TiN [Pm-3m] was studied in DFT (PBEsol), where its N(E) within ~0.4 eV of E_F equals 0.790 states/eV per atom and its ΔE relative to the WC-type structure equals 752.8 meV atom⁻¹.
Within rev-vdW-DF2, monoclinic hafnium vanadium tin sulfide (HfVSnS6) [Cm] is found to have a maximum atom-resolved spin moment of 0.960 Bohr magnetons.
Within DFT (PBEsol), Hg5Se4Te [Immm] (on the lattice of Sn5Se4Te) (remark: doubtful) is found to have a N(E) within ~0.2 eV of E_F of 0.606 states/eV per atom.
Within rVV10, tetragonal Fe-Ni-Sn compound Fe2Ni9Sn [P4/mmm] is found to have a second-order elastic constant C13 of 142.1 GPa, a second-order elastic constant C33 of 236.6 GPa, a second-order elastic constant C44 of 102.5 GPa, a maximum atom-resolved spin moment of 2.933 Bohr magnetons, an E_MCA (positive: easy axis, negative: easy plane) of -0.001 meV atom⁻¹ and a MCA energy density (+ easy axis, − easy plane) of -0.019 MJ/m³.
Within MACE-MPA-0 (machine-learned potential), orthorhombic Mn2HfTeO8 [Cmmm] (remark: doubtful: it relaxed to a cell whose proportions differ from the given one's by over 8%; without LO-TO splitting) is found to have a maximum zone-center phonon frequency (no LO-TO splitting) of 722 1/cm.
Within LDA+SOC, NbWGaC [Pm] is found to have a N(E) within ~0.2 eV of E_F of 0.457 states/eV per atom.
Within PET-OMat-S (machine-learned potential), trigonal Co-Pt-Cu compound Co3Pt4Cu5 [P3m1] (uniaxially strained by -0.75% along [11-20]) is found to have a strain energy of 0.588 meV atom⁻¹ and a σ (uniaxial, tension positive) of -1.909 GPa.
Ta3B2 [P4/mbm] (+1.5% uniaxial strain along [100]) was studied in MACE-MPA-0 (machine-learned potential), where its strain energy equals 3.916 meV atom⁻¹ and its σ (uniaxial, tension positive) equals 6.519 GPa.
Within hybrid DFT (HSE06), trigonal Pd-Au-Al compound PdAuAl2 [P-3m1] is found to have a N(E) within ~0.2 eV of E_F of 0.355 states/eV per atom and a mean Fermi speed of 10.94 10⁵ m/s.
NaBaZnSb [F-43m] (on the lattice of NaBaHgSb) was studied in DFT (LDA) (remark: doubtful), where its harmonic mean of the directional hole effective masses equals 1.394 m0.
Within optB88-vdW, HfTa2AlC4 [P1] (P1 order with 58% unlike pairs) (remark: doubtful: it includes the strain energy of another functional's geometry) is found to have a ΔE_f of -0.6 eV per atom.
Within optB88-vdW, C10H8N2O2S [P-1] (remark: doubtful) is found to have a harmonic mean of the directional hole effective masses of 3.429 m0.
Within DFT (PBEsol), triclinic Ag4In4S6TeSe [P1] is found to have a cell volume per atom of 25 Å3/atom.
Within PET-OMat-S (machine-learned potential), tetragonal Y-Hf-Rh compound Y4HfRh5 [P4/mmm] (uniaxially strained by +1.5% along [001]) is found to have a strain energy of 1.089 meV atom⁻¹ and a σ (uniaxial, tension positive) of 1.139 GPa.
monoclinic In6CN2 [C2/m] was studied in DFT (PBEsol) (remark: without LO-TO splitting), where its maximum zone-center phonon frequency (no LO-TO splitting) equals 435 1/cm.
hexagonal lanthanum copper antimonide (LaCuSb) [P6_3/mmc] was studied in BEEF-vdW, where its ΔE_f equals -0.8 eV per atom.
monoclinic hafnium tin oxide (HfSn3O8) [P2] (at 12 GPa) was studied in DFT (PBEsol) (remark: doubtful), where its harmonic mean of the directional hole effective masses equals 2.191 m0.
Within SevenNet-0 (machine-learned potential), FePd7 [Fm-3m] is found to have a cell volume per atom of 15 Å3/atom.
orthorhombic Se [Cmme] was studied in r2SCAN+D3(BJ), where its cell volume per atom equals 30 Å3/atom. As measured, Se (P21/c) has a volume of 30.28 Å³/atom (diffraction).
Within BEEF-vdW, triclinic barium iron cobalt carbide (Ba6FeCoC8) [P-1] is found to have a N(E) within ~0.4 eV of E_F of 0.458 states/eV per atom, a spin polarization near E_F of -29.48 % and a maximum atom-resolved spin moment of 1.452 Bohr magnetons.
Within DFT (PBEsol), monoclinic barium strontium cadmium telluride (Ba2SrCdTe4) [P2/m] is found to have a polycrystalline shear wave velocity of 1.660 km/s and a θ_D from elastic constants of 166.5 K.
orthorhombic Nb-Ru-Mo compound Nb3Ru2Mo3 [Immm] was studied in DFT (PBEsol), where its theoretical energy gap equals 0.0 eV.
hexagonal vanadium chromium nitride (V2CrN) [P6_3/mmc] was studied in PET-OMat-S (machine-learned potential), where its ΔE_f equals -0.5 eV per atom.
Be2HgZnSeTe3 [Pmm2] was studied in DFT (PBEsol), where its cell parameter a equals 4.118 Å, its lattice parameter b equals 8.178 Å, its lattice constant c equals 5.932 Å, its crystal density equals 6.197 g/cm³ and its mean NN distance equals 2.431 Å.
tetragonal Rb2SbSeCl5 [I4mm] was studied in PBEsol+U (remark: doubtful: the gap is so narrow that the bands may be inverted), where its conduction-band effective mass equals 0.41 m0.
Within LDA+SOC, orthorhombic scandium titanium germanide (Sc2TiGe) [Cmcm] (using the TiNb2Ge cell parameters) is found to have a magnetic moment of 0.3 μB/atom.
Within hybrid DFT (HSE06), hexagonal chromium sulfide (CrS) [P6_3/mmc] (+1.2% (0001) biaxial strain) is found to have a N(E) within ~0.2 eV of E_F of 0.507 states/eV per atom and a maximum atom-resolved spin moment of 3.076 Bohr magnetons. Measurements on unstrained CrS (monoclinic, C2/c) find an ordered moment of 3.4 μB (for Cr, neutron diffraction).
Within RPA@r2SCAN, hexagonal lithium thallium oxide (LiTlO) [P6_3mc] is found to have a ΔE_f of -1.2 eV per atom.
monoclinic C2H6Cd [P2_1/c] (at 2 GPa) was studied in HSE06+D3(BJ), where its minimum optical phonon frequency ω_min at the Γ point (imaginary modes negative) equals 34.99 1/cm.
tetragonal In4GeS3 [I4/mmm] was studied in MACE-MPA-0 (machine-learned potential), where its minimum optical phonon frequency ω_min at the Γ point (imaginary modes negative) equals 46.94 1/cm.
Within PET-OMAD-S (machine-learned potential), rhombohedral La-Rh-Ag-In compound La4RhAg2In [R-3m] ((0001)-plane biaxial strain: +3%, cell clamped out of plane) is found to have a strain energy of 18.19 meV atom⁻¹ and an avg. in-plane stress (+ = tension) of 3.460 GPa.
Within DFT (PBEsol), orthorhombic Co-Ni compound CoNi5 [Cmmm] is found to have a N(E) within ~0.2 eV of E_F of 1.378 states/eV per atom, a spin polarization near E_F of -77.13 %, a maximum atom-resolved spin moment of 1.715 Bohr magnetons, an E_MCA (positive: easy axis, negative: easy plane) of 0.002 meV atom⁻¹, a MCA energy density (+ easy axis, − easy plane) of 0.033 MJ/m³ and an orbital part of the moment on the most strongly magnetic element of 0.083 Bohr magnetons.